crystal & space group & case & experimental value & method & result \\
\hline
vacancy-ordered double perovskite Rb$_2$PdBr$_6$ & - & - & volume = 27.94 Å³/atom (diffraction) & vdW-DF & volume per atom 33.0 A^3/atom \\
cubic InP & F$\bar{4}$3m, cubic & - & band gap = 1.34 eV (zinc blende, 300 K) & GW (G0W0@LDA) & calculated direct band gap 1.244 eV \\
TiNbMoC2 & R3m & - & - & GGA-PBEsol & bulk modulus B 244 GPa \\
rutile SnO$_2$ & - & -1% biaxial strain in the (001) plane & - & rigid-ion Morse (force field) & wavenumber of the lowest-lying optical phonon at the Brillouin zone centre (negative if imaginary) 160.9 cm-1 \\
Ru2GeSi & P4/mmm & - & - & r²SCAN & ρλ along the c-axis 19.44 10⁻¹⁶ Ω m²; Poisson's ratio (Voigt–Reuss–Hill average) 0.326; longitudinal sound speed in the polycrystalline material 6.340 km/s; S-wave velocity of the polycrystalline material 3.224 km/s; Debye temperature (elastic) 457.5 K \\
wurtzite ZnTe & P6$_3$mc, hexagonal & -3.6% biaxial strain in the (0001) plane & unstrained ZnTe (F-43m): thermal conductivity = 18 W/(m K) (300 K) & GGA-PBEsol & wavenumber of the lowest-lying optical phonon at the Brillouin zone centre (negative if imaginary) 34.55 cm-1; isotropic average of the lattice thermal conductivity tensor at room temperature 15.41 W/m-K; phonon thermal conductivity perpendicular to the c-axis at room temperature 15.10 W/m-K; average lattice thermal conductivity of the isotopically pure crystal at room temperature 16.16 W/m-K \\
HfZrCAs & P4/mmm, tetragonal & - & - & r²SCAN & bulk modulus B 167 GPa \\
B2 TiRu & Pm-3m & +1% biaxial strain in the (110) plane & - & GGA-PBEsol & average DOS within approximately ±0.2 eV of the Fermi level 0.253 states/eV per atom; mean Fermi speed 7.245 10⁵ m/s; Drude plasma energy ħω_p averaged over directions 4.880 eV; mean ρ$_0$ × λ over crystal directions 14.89 10⁻¹⁶ Ω m²; E$_{strained}$ − E$_{unstrained}$ 3.326 meV atom⁻¹; ⟨σ$_∥$⟩ (tension positive) 3.801 GPa \\
RuO$_2$ & P4$_2$/mnm, tetragonal & +0.75% uniaxial strain along [110] & unstrained RuO2 (P42/mnm): plasma energy = 5.22 eV (Drude term of Drude-Lorentz fit, bulk) & GGA-PBEsol & average DOS within approximately ±0.2 eV of the Fermi level 0.580 states/eV per atom; Drude plasma energy ħω_p averaged over directions 3.659 eV; mean ρ$_0$ × λ over crystal directions 11.53 10⁻¹⁶ Ω m²; E$_{strained}$ − E$_{unstrained}$ 0.814 meV atom⁻¹; σ (uniaxial, tension positive) 3.264 GPa \\
hexagonal La$_2$O$_2$S & - & +1.5% biaxial strain in the (0001) plane & - & PET-OMAD-S+D3(BJ) (machine-learned potential) & E$_{strained}$ − E$_{unstrained}$ 4.470 meV atom⁻¹; ⟨σ$_∥$⟩ (tension positive) 2.562 GPa \\
NaBr & Fm$\bar{3}$m, cubic & on the lattice of NaCl & unstrained NaBr (rock-salt, Fm-3m): band gap = 7.5 eV (approximate) & PBEsol+D3 & calculated bandgap 4.86 eV \\
half-Heusler LiZnP & - & -2.25% uniaxial strain along [111], other dimensions held & - & GW (G0W0@PBE) & calculated direct band gap 2.435 eV \\